| crystal | symmetry | system | theory | result | measured |
|---|---|---|---|---|---|
| SrCaS2 | R-3m | - | LDA | energy of formation -2.32 eV/atom | - |
| Nb2SeTe3 | - | isolated sheet, uniaxial Δa/a0 = -0.8%, with a the shortest lattice vector | PW91 | density of states within about 0.2 eV of the Fermi level 0.872 states/eV per atom | - |
| Hf3Nb2C5 | R-3m | - | MACE-MPA-0 (machine-learned potential) | volume 12.1 Å³/atom | - |
| TiTaO4 | I-4m2 | - | CHGNet 0.3.0 (machine-learned potential) | shear modulus (Hill average) 22.17 GPa; Young's modulus (Hill average) 62.42 GPa; elastic constant C11 268.0 GPa; elastic constant C12 121.1 GPa; elastic constant C13 92.77 GPa; elastic constant C33 88.52 GPa | - |
| SnSi3C4 | P3m1 | +3% equibiaxial strain in (0001) | PBE0 | theoretical band gap 2.94 eV | - |
| Cs4CrO4 | C2/c | - | PBE+U | energy of formation -1.79 eV/atom | Cs4CrO4 (phase not stated): formation enthalpy = -1588.5 kJ/mol (298 K, calorimetry) |
| argutite (GeO2) | - | - | PBE | shear modulus (Hill average) 125.5 GPa; Young's modulus (Hill average) 312.5 GPa; elastic constant C11 264.3 GPa; elastic constant C13 151.1 GPa; elastic constant C33 502.3 GPa; elastic constant C44 131.4 GPa | shear modulus = 150.9 GPa (rutile, 293 K, Hill average of single-crystal elastic constants, ultrasonic pulse), Young's modulus = 378 GPa (tetragonal, isotropic average), C11 = 337.2 GPa (single crystal, ultrasonics), C13 = 187.4 GPa (rutile structure, 298 K), C33 = 599.4 GPa (single crystal, ultrasonics), C44 = 161.5 GPa (single crystal, ultrasonics) |
| KSn3P3 | Pnma | - | PBE | energy of formation -0.21 eV/atom | - |
| TiHfCN | R3m | ε_[0001] = +3%, uniaxial | r2SCAN | density of states within about 0.2 eV of the Fermi level 0.301 states/eV per atom; mean Fermi velocity 6.700 10⁵ m/s; energy relative to the unstrained cell 13.64 meV/atom; uniaxial stress, positive in tension 13.28 GPa | - |
| TlFeO3 | R-3c | - | LDA | net moment 0.66 μB/atom | - |
| Li2HfMoO6 | R3 | -1.6% equibiaxial strain in (0001) | PET-OMat-S (machine-learned potential) | energy relative to the unstrained cell 5.733 meV/atom; mean in-plane stress, positive in tension -5.020 GPa | - |
| BaPbSn2O6 | Amm2 | +1.6% equibiaxial strain in (001) | GW (G₀W₀@PBE) | theoretical smallest direct gap 2.037 eV | - |